First-principles data

Task: estimate the HISS result for Co2Cu7Sn3 (space group No. 44).
Answer: calculated energy band gap 0.00 eV

Q: What does rVV10 give for Nb2WReSe8 (space group No. 25)?
A: The calculated energy band gap is 0.00 eV.

Q: What does r²SCAN+D3(BJ) give for TaW2S4Se2 (space group P3m1)?
A: The calculated energy band gap is 0.00 eV.

Q: What does DFT-PBEsol give for Sn3GeSi8 (space group No. 8)?
A: The calculated energy band gap is 0.00 eV.

Task: estimate the DFT (LDA) result for PbO2 (space group No. 12).
Answer: calculated energy band gap 0.00 eV
When PbO2 (β, P42/mnm) is measured, the optical gap is 1.7 eV.

Task: estimate the AM05 result for WCoCu (space group No. 107).
Answer: calculated energy band gap 0.00 eV

Task: estimate the MS2 result for SrCuSeF (space group No. 129) (+0.75% equibiaxial strain in (001)).
Answer: calculated energy band gap 1.51 eV
Measurements on SrCuSeF (P4/nmm) find an optical gap of 2.8 eV (at an unstated temperature, by optical transmission, on a film).

Q: What does mBJ give for Pb3Si3N8 (space group P-6) (+1.6% biaxial strain in the (0001) plane)?
A: The calculated energy band gap is 0.89 eV.

Task: estimate the B3LYP result for C12H6Te6 (space group C2/c).
Answer: calculated energy band gap 1.71 eV

Q: What does DFT-HSE06 give for orthorhombic ZnGeN2 (uniaxially strained by +2.25% along [100], zero transverse strain)?
A: The calculated energy band gap is 3.13 eV.
Measurements on ZnGeN2 (Pna21) find a band gap of 3.4 eV (vapor-liquid-solid grown, photoluminescence).

Q: What does HSE06+D3(BJ) give for TeOI2 (space group No. 59)?
A: The calculated energy band gap is 1.78 eV.

Task: estimate the HSE06+D3(BJ) result for C4H11NO2Te (space group No. 31) (pressure: 1.5 GPa).
Answer: calculated energy band gap 3.90 eV

Q: What does DFT-PBEsol give for SrScAgTe3 (space group No. 12)?
A: The calculated energy band gap is 0.15 eV.

Task: estimate the HSE06+D3 result for urea (CH4N2O) (pressure: 6 GPa).
Answer: calculated energy band gap 6.99 eV
As measured, CH4N2O (P-421m) at ambient pressure has an optical gap of 6.18 eV (optical data).

Task: estimate the DFT-HSE06 result for BaHgAsF (space group No. 129).
Answer: calculated energy band gap 0.00 eV

Task: estimate the DSH result for Rb2ScAlF4Cl4 (space group I4/mmm).
Answer: calculated energy band gap 8.86 eV

Task: estimate the DFT-HSE06 result for NaAlSe2 (space group No. 122) (-1.6% [110] uniaxial strain).
Answer: calculated energy band gap 3.72 eV

Task: estimate the DFT-HSE06 result for Al2TiO5 (space group No. 58) (pressure: 5 GPa).
Answer: calculated energy band gap 5.60 eV

Q: What does DFT-HSE06 give for BaNiO3 (space group No. 186) (+0.75% equibiaxial strain in (0001))?
A: The calculated energy band gap is 3.15 eV.

Task: estimate the DFT-PBEsol result for Ba3CdO4 (space group Cmmm).
Answer: calculated energy band gap 1.53 eV

Task: estimate the GW (G0W0 from PBEsol) result for Na2BrI (space group No. 166).
Answer: calculated energy band gap 5.48 eV

Task: estimate the DFT-HSE06 result for In2AsP (space group No. 129).
Answer: calculated energy band gap 0.00 eV

Q: What does rVV10 give for C5H6N2O5 (space group P-1) (at 4 GPa)?
A: The calculated energy band gap is 2.23 eV.

Q: What does DFT-HSE06 give for BeCd5Te6 (space group P3m1) (-1.2% biaxial strain in the (11-20) plane)?
A: The calculated energy band gap is 1.73 eV.

Q: What does DFT-HSE06 give for SnGeCSi5 (space group P222) (+3% uniaxial strain along [001], other dimensions held)?
A: The calculated energy band gap is 0.00 eV.

Task: estimate the PBEsol+DMFT result for Mn3FeV2Al2 (space group Fmmm).
Answer: calculated energy band gap 0.00 eV

Task: estimate the PBEsol+DMFT result for Mg3HfTi2Ni6 (space group No. 65).
Answer: calculated energy band gap 0.00 eV

Q: What does DFT-r2SCAN give for KInO2 (space group No. 166)?
A: The calculated energy band gap is 1.23 eV.

Task: estimate the DFT-r2SCAN result for MgZn3O4 (space group Pmc21) (+1.5% shear strain between [010] and [001]).
Answer: calculated energy band gap 1.77 eV
In experiments on Mg0.25Zn0.75O (alloy, wurtzite, P63mc), the band gap is 3.8 eV (film, 300 K, optical absorption).

Q: What does HSE06+D3(BJ) give for VSnSe3Te (space group No. 8)?
A: The calculated energy band gap is 0.00 eV.

Task: estimate the TM result for Bi2Ge3O9 (space group No. 176).
Answer: calculated energy band gap 3.20 eV

Task: estimate the GW (G0W0 from r²SCAN) result for HfSnPtS6 (space group No. 156).
Answer: calculated energy band gap 1.63 eV